Calculated properties

Calculations on Ag2CoSiTe4 [I-42m] (under biaxial strain of +2.4% in the (001) plane, other dimensions fixed) with HSE06 yield a max. atomic spin moment m_s of 2.542 μB. With HISS, we obtain for UGeSe [I4/mmm] (under uniaxial strain of +0.5% in the [001] direction) a max. atomic spin moment m_s of 2.313 μB. When unstrained UGeSe (UGeTe type, I4/mmm) is measured, the ordered moment is 0.3 μB (for U). With HSE06+D3, we obtain for β-oxygen ((0001)-plane biaxial strain: -2%) a max. atomic spin moment m_s of 0.831 μB, a strain energy E_s of 1.526 meV per atom and a mean biaxial stress (tension positive) of -0.233 GPa. Calculations on SrCuF4 [I4/mcm] with LDA yield a max. atomic spin moment m_s of 0.655 μB. With WC, we obtain for Fe3N8 [R-3m] (collinear up-up-down state) a max. atomic spin moment m_s of 0.977 μB and an energy referenced to the calculation started from parallel spins of 48.75 meV per Fe atom. With HSE06, we obtain for Pb4MnSe2Te3 [I4mm] (-2.4% biaxial strain in the (001) plane) (remark: not the ground state) a max. atomic spin moment m_s of 4.661 μB, a strain energy E_s of 14.33 meV per atom and a mean biaxial stress (tension positive) of -3.287 GPa. Calculations on NaLi2CrO4 [I-42m] with SCAN yield a max. atomic spin moment m_s of 0.953 μB. Calculations on RbKMoCl4Br2 [C2] (under uniaxial strain of -2.4% in the [001] direction) with HISS yield a max. atomic spin moment m_s of 1.566 μB. Calculations on lead iron tantalate [Pmm2] (under uniaxial strain of +1% in the [001] direction) with HSE12s (remark: not the ground state) yield a max. atomic spin moment m_s of 4.321 μB. Measurements on unstrained Pb2FeTaO6 (alloy, R3m) find an ordered moment of 3.08 μB (for Fe, 10 K, neutron powder diffraction). Calculations on Ag2MnSeO6 [R3] (at the lattice parameters of Ag2MnTeO6) with PBEsol yield a max. atomic spin moment m_s of 2.664 μB. With PBE0-1/3, we obtain for RbCrSe2O8 [P-3] (collinear up-up-down state) a max. atomic spin moment m_s of 2.855 μB and a ΔE relative to the FM-initialised state of -0.855 meV per Cr atom. Calculations on NaAgRuCl6 [P312] with HLE17 (remark: doubtful: the cells may be in different spin or electronic states, so their differences needn't come from the stated change) yield a max. atomic spin moment m_s of 1.436 μB.